r²SCAN gives CsCl-type LaIn [Pm-3m] a mean atomic volume of 31.0 A^3/atom.

r²SCAN+rVV10 gives BiLa₂ [I4/mmm] a mean atomic volume of 33.9 A^3/atom.

r²SCAN gives Mg₃O₇Ru₂ [Cmc2₁] a mean atomic volume of 10.3 A^3/atom.

r²SCAN predicts that Nd2Ge2O7 [Fd-3m] has a mean atomic volume of 11.9 A^3/atom.

r²SCAN predicts that Al₂Ba₆O₁₀ [I4/m] has a mean atomic volume of 17.5 A^3/atom.

r²SCAN+rVV10 predicts that GaGeLi [P6₃mc] has a mean atomic volume of 16.9 A^3/atom. When it is measured, the volume is 17.07 Å³/atom (diffraction).

r²SCAN+rVV10 predicts that CF₅NOS [Pnma] has a mean atomic volume of 12.8 A^3/atom.

r²SCAN gives N₄Nb₃Sc [Pm3̄m] a mean atomic volume of 10.8 A^3/atom.

r²SCANh predicts that NbO₂₄Pb₈Zr₇ [Pm3̄m] has a mean atomic volume of 14.2 A^3/atom.

r²SCAN gives Ca₃MoO₆ [R3̄] a mean atomic volume of 13.8 A^3/atom.

r²SCAN predicts that kesterite AgCuSe₄SnZn has a mean atomic volume of 24.7 A^3/atom.

r²SCAN+rVV10 gives AcGaO₃ [Pm3̄m] a mean atomic volume of 12.2 A^3/atom.

r²SCANh gives SrCu16Cd7Sn8S32 [I-42m] a mean atomic volume of 21.4 A^3/atom.

r²SCAN+rVV10 gives SrAu3Si2 [Cmcm] a mean atomic volume of 19.2 A^3/atom.

r²SCAN+U predicts that Ca₂Mn₃O₂₀Ra₇V₂ [R3̄m] has a mean atomic volume of 15.7 A^3/atom.

r²SCAN gives Te₄Zr [P4/mcc] a mean atomic volume of 32.6 A^3/atom.